Computed values

PbTe (space group P63/mmc), -1% uniaxial strain along [0001] / hybrid DFT (HSE06) / computed minimum direct energy gap 0.435 eV / optical transition energy (median) 2.983 eV / E<sub>strain</sub> 0.570 meV/atom / stress along the uniaxial loading direction (positive for tension) -0.510 GPa; vs expt.: unstrained PbTe (rocksalt, Fm-3m): smallest direct gap = 0.32 eV (300 K, direct)
orthorhombic Sr<sub>2</sub>AuHg<sub>3</sub> (space group Imm2), at the lattice parameters of Sr<sub>2</sub>AuZn<sub>3</sub> / DFT (PBEsol) / computed band gap 0.0 eV
orthorhombic Pb<sub>3</sub>SnSeTe<sub>2</sub>S (space group Pmm2), Pmm2 ordering, 46% unlike pairs / DFT (PBEsol) / average volume per atom 30 Å^3/atom
cubic krypton (space group Fm-3m) / HSE06+D3 / lattice parameter a 6.021 Å / mass per unit volume 2.550 g/cm^3 / average nearest-neighbour interatomic distance 4.258 Å / minimum first-shell distance around Kr 4.258 Å / longest Kr–X distance (X = first-shell neighbor) 4.258 Å; vs expt.: a = 5.81 Å (fcc); Kr (solid, Fm-3m): density = 3.13 g/cm³ (solid)
tetragonal CrCo<sub>2</sub>Ge (space group P4/mmm), biaxial ε<sub>∥</sub> = +1.6%, (110) plane / PET-OMat-S (machine-learned potential) / E<sub>strain</sub> 3.689 meV/atom / half-trace of the in-plane stress tensor (compression negative) 3.144 GPa
orthorhombic KLaZr<sub>2</sub>O<sub>6</sub> (space group Amm2) / hybrid DFT (HSE06) / computed minimum direct energy gap 5.141 eV
monoclinic Sr<sub>2</sub>LuInTe<sub>4</sub> (space group P2/m), P2/m ordering, 46% unlike pairs / AM05 / computed band gap 0.0 eV
cubic Rb<sub>3</sub>RhH<sub>6</sub> (space group Fm-3m) / LAK / average volume per atom 17 Å^3/atom
orthorhombic molybdenum diarsenide (space group Cmc2<sub>1</sub>), biaxial ε<sub>∥</sub> = +2%, (001) plane / PET-OMat-S (machine-learned potential) / average volume per atom 18 Å^3/atom; vs expt.: unstrained MoAs2 (C2): volume = 16.77 Å³/atom (diffraction)
orthorhombic SnGe<sub>2</sub>SiO<sub>8</sub> (space group Cmmm) / MACE-MPA-0 (machine-learned potential) / average volume per atom 10 Å^3/atom
Na3Ba3Sb2Bi (space group P-62m), at 3 GPa / GLLB-SC / hole effective mass (harmonic mean over directions) 0.273 mₑ
triclinic Cs<sub>2</sub>KPb<sub>2</sub>Cl<sub>8</sub> (space group P-1) / PET-MAD-S 1.6 (machine-learned potential) / lowest ω<sub>opt</sub>(Γ) (< 0 if imaginary) 30.33 cm⁻¹
trigonal In<sub>3</sub>Al<sub>2</sub>BAs<sub>6</sub> (space group P3m1) / DFT (PBEsol) / average volume per atom 24 Å^3/atom
tetragonal Ag<sub>3</sub>CuY<sub>4</sub>Te<sub>8</sub> (space group P-4), at the lattice parameters of Ag<sub>3</sub>CuIn<sub>4</sub>Te<sub>8</sub> / B1WC / computed minimum direct energy gap 2.418 eV
trigonal Fr<sub>2</sub>KI<sub>3</sub> (space group P-3m1), P-3m1 ordering, 17% unlike pairs / PET-MAD-S 1.6+D3(BJ) (machine-learned potential) / enthalpy of formation -1.9 eV per atom
trigonal BaMnWO<sub>6</sub> (space group P312) / DFT (r2SCAN) / enthalpy of formation -2.6 eV per atom
tetragonal Hf<sub>4</sub>O<sub>4</sub>TeS<sub>3</sub> (space group I4mm), I4mm ordering, 57% unlike pairs / r2SCAN+rVV10 / computed band gap 1.6 eV
orthorhombic MoSnTe<sub>4</sub> (space group Cmc2<sub>1</sub>), at the lattice parameters of ZrSnTe<sub>4</sub> / PBEsol+DMFT / computed band gap 0.0 eV
monoclinic Cs<sub>2</sub>KInCl<sub>4</sub> (space group Cm) / DFT (PBEsol) / transverse sound velocity v<sub>t</sub> of the polycrystalline aggregate 1.230 km s⁻¹ / elastic Debye temperature θ<sub>D</sub> 123.6 K
TlPbI3 (space group Cmcm) / MACE-MPA-0 (machine-learned potential) / enthalpy of formation -0.8 eV per atom
rhombohedral CdZn<sub>4</sub>Te<sub>5</sub> (space group R-3m) / PET-OMAD-S (machine-learned potential) / enthalpy of formation -0.2 eV per atom
Ru7Co (space group Fm-3m), +1.6% biaxial strain in the (001) plane / PET-OMat-S (machine-learned potential) / E<sub>strain</sub> 8.619 meV/atom / half-trace of the in-plane stress tensor (compression negative) 6.333 GPa
cubic BaSrCrNbO<sub>6</sub> (space group F-43m), ferromagnetically ordered / DFT (PBEsol) / average volume per atom 12 Å^3/atom
orthorhombic B<sub>3</sub>AlP<sub>3</sub>As (space group Pmm2) / SCAN+rVV10 / average volume per atom 14 Å^3/atom